Computed values

We ran GGA-PBE on BBaBeF7 (P21) and found that its atomic volume is 13.9 Å³ per atom.
We ran r²SCAN+D4 on H3ISi (P21/c) and found that its atomic volume is 19.6 Å³ per atom. In the lab, H3ISi (P21/c) shows a volume of 19.59 Å³/atom (diffraction).
We ran r²SCAN+rVV10 on Br3La2N (Ibam) and found that its atomic volume is 27.2 Å³ per atom.
We ran GGA-PBE on B3GdMo (P21/m) and found that its atomic volume is 11.7 Å³ per atom.
We ran r²SCAN on orthorhombic dicalcium germanide and found that its atomic volume is 27.8 Å³ per atom. When Ca2Ge (P63mc) is measured, the volume is 31.39 Å³/atom (diffraction).
We ran r²SCAN on AsBiORa4 (P4/nmm) and found that its atomic volume is 40.0 Å³ per atom.
We ran GGA-PBE on HoIn3 (Pm-3m) and found that its atomic volume is 24.9 Å³ per atom. As measured, HoIn3 (Pm-3m) has a volume of 23.86 Å³/atom (diffraction).
When Ge2Mn2Sc (I4/mmm) is calculated with r²SCAN, the atomic volume is 16.6 Å³ per atom.
When Ni2O2(OH) (C2/m) is calculated with r²SCAN+U, the atomic volume is 8.9 Å³ per atom.
We ran GGA-PBE on NSeTi2 (P63/mmc) and found that its atomic volume is 13.2 Å³ per atom.
We ran PBE0 on BaF6Sr2 (I4/mmm) and found that its atomic volume is 17.5 Å³ per atom.
We ran r²SCAN on Rb2C2O4 (dirubidium oxalate) (Pbam) and found that its atomic volume is 16.1 Å³ per atom. Experimentally, it has a volume of 16.09 Å³/atom (diffraction).